formula & symmetry & system & functional & remark & result & expt. \\
\hline
pyrochlore Sm$_2$Ti$_2$O$_7$ & - & - & HSE06 & without spin-orbit coupling & complexity factor of the electrons in HSE06 1.6; electron mass in HSE06, in the lightest direction 1.12 mₑ; electron mass in HSE06, in the heaviest direction 1.12 mₑ; least vertical distance from the electrons' band to the next, near its edge, in HSE06 0.00 eV; assured complexity factor of the electrons in HSE06 1.6; assured density-of-states mass of the electrons in HSE06 1.57 mₑ & - \\
CsCuZrSe$_3$ & Cmcm, No. 63 & - & r²SCAN+rVV10 & - & density 5.50 g/cm³; energy above competing phases -88 meV/atom; cohesive energy 4.50 eV/atom & - \\
Hf$_2$O(110) slab & Pnnm, No. 58 & - & r²SCAN & - & work function 3.50 eV & - \\
CdI2-type HfS$_2$ & - & - & optB86b-vdW & - & volume 22.1 Å³ per atom & - \\
Ba3Pt8Tl & R3m & - & PBEsol & - & bulk modulus 133 GPa & - \\
zinc-blende InAs & - & - & evGW0 & - & calculated band gap 0.38 eV & band gap = 0.35 eV (zincblende, 300 K) \\
Fe4Co5 & I4/mmm & (112) surface & r²SCAN & - & work function 4.55 eV & - \\
ZrTaSe$_4$ & P2/m, No. 10 & - & r²SCAN & - & shear modulus 21 GPa; Young's modulus 50 GPa & - \\
CaCu2Sn2 & C2/m & (20-1) surface & r²SCAN & - & work function 3.54 eV & - \\
Co$_4$Al$_3$Si & P4/mmm, No. 123 & - & r²SCAN & - & largest atomic moment 0.73 μB; magnetisation 0.21 T; size of the spin polarisation at Fermi level 54 %; lead of parallel spins over the best other order 7 meV per magnetic atom & - \\
rock-salt ScSb & Fm$\bar{3}$m, No. 225 & - & RPA on RPBE's orbitals, for r²SCAN+rVV10's lowest face & - & surface energy by the RPA 0.70 J/m² & - \\
rock-salt GeS & - & - & r²SCAN & - & volume 19.6 Å³ per atom & GeS (Pnma): volume = 20.48 Å³/atom (diffraction) \\
Sr$_2$Bi$_2$S$_5$(100) slab & Pnma, No. 62 & - & r²SCAN+rVV10 & - & surface energy 0.51 J/m² & - \\
PrBi2O4Br & P4/mmm & - & the study of doping limits (r²SCAN, against HSE06's band edges) & - & n-type doping limit below the conduction-band bottom -0.34 eV; p-type doping limit above the valence-band top 0.86 eV & - \\
Ag4SiSe4 & I-4 & - & r²SCAN & - & net moment 0.00 μB per atom & - \\
HfZr$_4$N$_6$ & Cmcm, No. 63 & - & PBEsol & - & energy of formation -1.76 eV per atom & - \\
olivine-type Cd$_2$GeO$_4$(100) slab & - & - & r²SCAN & - & adsorption energy of CO by the try's functional -0.37 eV; adsorption energy of H2O by the try's functional -1.02 eV; adsorption energy of CO less that of H2O by the try's functional 0.65 eV & - \\
LaAuTe2 & Pbcm & - & r²SCAN & - & density 8.19 g/cm³ & - \\
TiCoP & Pnma, No. 62 & - & r²SCAN & - & volume 12.0 Å³ per atom & - \\
In3AsP2 & Cc & - & r²SCAN & - & electronic permittivity by r2SCAN 10.49 & - \\
LiTlHPO$_3$ & C2, No. 5 & - & HSE06 & - & calculated band gap 5.14 eV & - \\
GaSn$_2$Bi(114) slab & I$\bar{4}$2d, No. 122 & - & r²SCAN+rVV10 & - & surface energy 0.64 J/m² & - \\
CuAlSnS$_4$ & Imma, No. 74 & - & an optimally tuned hybrid (PBE-based, with a spin-orbit correction) & - & calculated excess of the least direct gap over the band gap, by the optimally tuned hybrid 0.06 eV & - \\
Li2TiO2F & P-3m1 & - & r²SCAN & - & energy of formation -2.94 eV per atom & - \\